Simulation summary

ordered W$_{0.75}$Mo$_{0.25}$O$_3$ (space group Pmm2), -4.5% biaxial strain parallel to (001) by PBE (remark: doubtful: the gap is so narrow that the bands may be inverted) => m$_h$* (harmonic average over directions) 1.515 mₑ
LaBiSc2O6 (space group I-42m) by PBE => E$_f$ -2.86 eV atom⁻¹
In$_4$SbAlN$_6$ (space group P3m1) by PW91 (remark: doubtful: it includes the strain energy of another functional's geometry) => E$_f$ 0.05 eV atom⁻¹
ordered InSe$_{0.5}$S$_{0.5}$ (space group R3m) by PBEsol+D3(BJ) => electron effective mass 0.09 mₑ
hexagonal WO$_3$ (space group P6/mmm) by LDA => m$_h$* (harmonic average over directions) 1.855 mₑ
α-PbF2 (space group Pnma), +3.6% biaxial strain in the (001) plane by vdW-DF-cx => V/N 16.7 Å³/atom; vs lab value: unstrained PbF2 (Pnma): volume = 16.01 Å³/atom (diffraction)
ordered K$_{0.5}$Li$_{0.5}$S (space group P6$_3$/mmc) by SevenNet-0 (machine-learned potential) => E$_f$ -0.92 eV atom⁻¹
ZrO2 (space group P42/nmc), +2.4% uniaxial strain along [001], other dimensions held by PBE => calculated minimum direct band gap 4.187 eV; vs lab value: ZrO2 (tetragonal, P42/nmc): smallest direct gap = 5.87 eV (film, nanostructure, 5 nm layers in Al2O3 nanolaminate, Al2O3 absorption subtracted, optical transmission and reflection)
Ag (space group Fm-3m) by optB88-vdW => elastic stiffness coefficient c$_{44}$ 49.65 GPa, VRH Poisson's ratio 0.369, longitudinal wave velocity of the polycrystalline aggregate 3.776 km s⁻¹, transverse sound velocity v$_t$ of the polycrystalline aggregate 1.718 km s⁻¹, Debye temperature (elastic) 220.9 K; vs lab value: C44 = 46 GPa (fcc, single crystal), Poisson's ratio = 0.37 (polycrystal, 295 K), longitudinal speed of sound = 3.7 km/s (isotropic material), transverse speed of sound = 1.61 km/s (isotropic), Debye temperature = 215 K (representative value)
Mn$_3$CoNi$_4$ (space group Cmmm) by MEAM (force field) (remark: doubtful: it relaxed to a cell whose proportions differ from the given one's by over 8%) => bulk modulus 170 GPa
CoNiSi (space group F-43m) by vdW-DF-cx => V/N 12.6 Å³/atom
ordered Ge$_{0.25}$Si$_{0.75}$ (space group Fmm2), (100) biaxial strain, ε$_∥$ = +2%, ε$_⊥$ = 0 by PBE => average nearest-neighbor distance ⟨d$_{NN}$⟩ 2.411 angstrom, shortest Ge–X distance (X in the first shell) 2.437 angstrom, longest Ge–neighbour distance in the first coordination sphere 2.494 angstrom
ordered AgGaSe$_{0.5}$S$_{1.5}$ (space group P1), +1.2% biaxial strain parallel to (001) by PBE0 => calculated band-gap energy 0.00 eV
NaSb (space group P2$_1$/c), under uniaxial strain of -1.5% in the [100] direction by PBE => longest Sb–neighbour distance in the first coordination sphere 3.385 angstrom, mean ε$_{trans}$ 0.529 %
La$_2$YAl$_3$O$_9$ (space group Cmmm) by r2SCAN => V/N 10.5 Å³/atom
Ga2S3, sheet by PBE => electron affinity χ 5.96 eV
Pb$_2$TiSnO$_6$ (space group Amm2) by PBEsol => V/N 13.1 Å³/atom
In$_2$AlAs$_2$Sb (space group Imm2), under uniaxial strain of -1% in the [001] direction by CHGNet 0.3.0 (machine-learned potential) (remark: without LO-TO splitting) => maximum zone-center phonon frequency (no LO-TO splitting) 258 cm-1
NiPS$_3$ (space group C2/m), +3% [100] uniaxial strain, lateral dimensions fixed by vdW-DF-cx (remark: not the ground state) => electronic DOS in a window of about ±0.2 eV centered on the Fermi energy 0.607 states/eV per atom, near-E$_F$ spin polarization 6.18 %, maximum atom-resolved spin moment 0.892 μ_B; vs lab value: unstrained NiPS3 (monoclinic layered honeycomb, C2/m): ordered moment = 1.05 μB (for Ni, quoted from earlier experiment)
NbReS4 (space group P-3m1) by PBEsol => electronic DOS in a window of about ±0.4 eV centered on the Fermi energy 0.703 states/eV per atom, near-E$_F$ spin polarization 3.50 %, maximum atom-resolved spin moment 0.204 μ_B
ordered Si$_{1.25}$Ge$_{1.75}$P$_4$ (space group P1) by r2SCAN => m$_h$* (harmonic average over directions) 0.676 mₑ
cubic CaZrO$_3$ (space group Pm-3m) by rSCAN => V/N 13.9 Å³/atom; vs lab value: volume = 12.99 Å³/atom (diffraction)
ZrTiSi2 (space group Pmc21), +1% uniaxial strain along [001] by PBEsol => lattice constant a 3.687 angstrom, b 5.129 angstrom, cell parameter along the c axis 6.807 angstrom, mass per unit volume 5.037 g cm⁻³, average nearest-neighbor distance ⟨d$_{NN}$⟩ 2.529 angstrom, shortest Si–X distance (X in the first shell) 2.418 angstrom
ordered Ga$_{0.75}$Al$_{0.25}$As (space group P3m1), +0.5% biaxial strain parallel to (0001) by PBEsol => E$_{strained}$ − E$_{unstrained}$ 0.575 meV atom⁻¹, mean in-plane stress (negative in compression) 0.807 GPa